Within PET-OMat-S (machine-learned potential), hexagonal PdIn (P6/mmm) is found to have a V/N of 21.0 Å^3/atom.

tetragonal Pd2AuAl (P4/mmm) was studied in LDA, where its bulk modulus equals 197 GPa.

Within GGA-PBEsol, tetragonal ordered Al0.5Ga0.5N (P-4m2) is found to have a lowest optical phonon frequency at Γ (imaginary shown as negative) of 161.0 cm-1, a mean κ_lat (T = 300 K) of 105.3 W/(m·K), a lattice thermal conductivity perpendicular to the c axis at 300 K of 122.9 W/(m·K), a c-axis κ_lat at 300 K of 70.13 W/(m·K) and an isotopically pure lattice thermal conductivity κ_pure at 300 K, averaged over x, y and z of 113.0 W/(m·K).

MgHfIrZn (F-43m) (on the lattice of MgTiIrZn) was studied in GGA-PBEsol, where its electron-phonon interaction constant lambda equals 0.484 and its electronic MFP λe (T = 300 K) equals 4.255 nm.

orthorhombic Al2O3 (Cmc21) (+2% biaxial strain in the (001) plane) was studied in DD-r2SCANH, where its calculated lowest direct bandgap equals 8.263 eV. When unstrained Al2O3 (α, R-3c) is measured, the band gap is 8.8 eV (direct).

SrSnS2 (Cm) was studied in r²SCAN, where its formation energy equals -1.46 eV/atom.

hexagonal BaLaCu4 (P6/mmm) was studied in AM05 (remark: without LO-TO splitting), where its highest optical phonon frequency at Γ equals 173 cm-1.

Within r2SCAN+rVV10+SOC, tetragonal Ba2MgS2Cl2 (I4/mmm) is found to have a V/N of 27.4 Å^3/atom.

Within rev-vdW-DF2, trigonal Ca2Al2Se5 (P-3m1) is found to have a V/N of 26.0 Å^3/atom.

trigonal YScAlN3 (P3m1) was studied in LAK, where its hole effective mass (harmonic mean over directions) equals 0.449 mₑ, its Hill-averaged shear modulus GH equals 120.4 GPa, its VRH Young's modulus equals 301.9 GPa, its C11 equals 375.7 GPa and its C12 equals 139.4 GPa.

monoclinic Ga2AlB2As5 (Cm) was studied in HSE, where its calculated lowest direct bandgap equals 1.107 eV.

orthorhombic WNbC2 (Pmm2) (on the lattice of WMoC2) was studied in HSE, where its lowest optical phonon frequency at Γ (imaginary shown as negative) equals 186.9 cm-1.

Within GGA-PBEsol, HfNi6Sn (P4/mmm) (remark: without LO-TO splitting) is found to have a highest optical phonon frequency at Γ of 252 cm-1.

Within PET-MAD-S 1.6+D3(BJ) (machine-learned potential), chalcopyrite CdSnSb2 (+2.4% biaxial strain in the (100) plane, other dimensions held) (remark: without LO-TO splitting) is found to have a highest optical phonon frequency at Γ of 176 cm-1.

tetragonal LaZr3 (P4/mmm) was studied in AM05, where its calculated energy band gap equals 0.00 eV.

Within r²SCAN, trigonal Mg3Mn2HgSe6 (P3m1) (remark: not the ground state) is found to have a largest atomic spin magnetic moment of 4.515 μB.

Within r2SCAN+D3(BJ), cubic Au3Cu (Pm-3m) (-3% uniaxial strain along [111]) is found to have a calculated energy band gap of 0.00 eV. As measured, unstrained Au3Cu (ordered L1_2, Pm-3m) has a band gap of 0 eV (metallic, no gap).

tetragonal Mn2B (I4/mcm) (+1% biaxial strain in the (100) plane) was studied in HSE, where its V/N equals 8.4 Å^3/atom. When unstrained Mn2B (I4/mcm) is measured, the volume is 9.29 Å³/atom (diffraction).

orthorhombic NiGe (Pnma) (-0.8% biaxial strain in the (010) plane) was studied in vdW-DF2, where its calculated energy band gap equals 0.00 eV.

Within HSE, cubic IrZnCuGa (F-43m) (remark: without LO-TO splitting) is found to have a highest optical phonon frequency at Γ of 203 cm-1.

Within r²SCAN, monoclinic Os2S5 (C2/m) is found to have a mass density of 6.292 g cm⁻³, a mean nearest-neighbour (NN) spacing of 2.243 angstrom, an a-axis length of 10.93 angstrom, a lattice parameter b of 4.560 angstrom, a lattice parameter c of 7.393 angstrom and a conventional unit cell angle β of 129.2 deg.

Au2AgNiIn2 (C2) (+3% biaxial strain in the (010) plane) was studied in r²SCAN (remark: without LO-TO splitting), where its highest optical phonon frequency at Γ equals 199 cm-1.

Within MACE-MPA-0 (machine-learned potential), cubic WMo2Cr (F-43m) (-1.5% biaxial strain in the (001) plane) (remark: without LO-TO splitting) is found to have a highest optical phonon frequency at Γ of 267 cm-1.

SrCa2O3 (P-3m1) was studied in GGA-PBEsol, where its C13 equals 61.92 GPa, its C33 equals 200.1 GPa, its C44 equals 74.91 GPa, its Hill-averaged Poisson ratio equals 0.229, its longitudinal sound speed in the polycrystalline material equals 7.031 km/s and its polycrystalline shear wave velocity equals 4.171 km/s.